DFT results

Crystal & Symmetry & Case & Functional & Remark & Result & observed \\
\hline
VSi2I6 & C2/m & - & rVV10 & - & lowest optical phonon at the zone centre (negative if imaginary) 32.27 cm⁻¹ & - \\
BaVN$_3$ & #63 & pressurized to 16 GPa & DFT-PBEsol & - & calculated band gap 0.00 eV & - \\
YAgTiS$_4$ & #74 & - & DFT-PBEsol & - & energy of formation -1.35 eV/atom & - \\
Ba$_2$MgF$_6$ & #139 & - & DFT-r2SCAN & - & energy of formation -4.07 eV/atom & - \\
PtZn$_2$ & #164 & - & DFT-PBEsol & - & volume 14.4 Å³/atom & - \\
B3N2As & P3m1 & at 2 GPa & DFT-r2SCAN & - & change in volume -0.840 % & - \\
B$_2$NAs & #115 & ε_[001] = -1.6%, uniaxial & DFT-r2SCAN & - & energy relative to the unstrained cell 3.310 meV/atom; uniaxial stress, positive in tension -6.690 GPa & - \\
In$_2$AlGaSe$_6$ & #1 & - & DFT-PBEsol & - & lattice constant a 6.863 Å; lattice constant b 6.883 Å; lattice constant c 6.931 Å; density 5.017 g/cm³; mean distance to the nearest neighbour 2.420 Å & - \\
HfTiZn$_2$ & #99 & - & DFT-r2SCAN & - & volume 16.7 Å³/atom & - \\
YNi$_2$Ga$_4$ & #139 & - & SevenNet-l3i5 (machine-learned potential) & without LO-TO splitting & top optical phonon 245 cm-1 & - \\
sodium bromide (NaBr) & #136 & - & AM05 & - & calculated band gap 4.29 eV & NaBr (Fm-3m): band gap 7.1 eV \\
IrPd$_5$As & #123 & - & MS-B86bl & - & density of states within about 0.2 eV of the Fermi level 1.004 states/eV per atom; spin polarisation near the Fermi level -34.02 %; largest spin moment on one atom 0.812 μB & - \\
Ba$_2$CaSb$_2$ & #164 & - & DFT-PBEsol & - & density 4.694 g/cm³; mean distance to the nearest neighbour 3.378 Å; lattice constant a 5.618 Å; lattice constant c 7.224 Å; mean distance from the Ca site to its 12 nearest neighbours 3.723 Å & - \\
Pb$_5$STe$_4$ & #166 & - & DFT-PBEsol & - & elastic Debye temperature 190.9 K & - \\
KLiAl$_2$Si$_2$ & #99 & - & MACE-MPA-0 (machine-learned potential) & - & shear modulus (Hill average) 10.92 GPa; Young's modulus (Hill average) 28.23 GPa; elastic constant C11 53.68 GPa; elastic constant C12 14.33 GPa; elastic constant C13 10.83 GPa; elastic constant C33 31.99 GPa & - \\
Mg2Ta2O7 & Fd-3m & - & DFT-PBEsol & - & volume 12.0 Å³/atom & - \\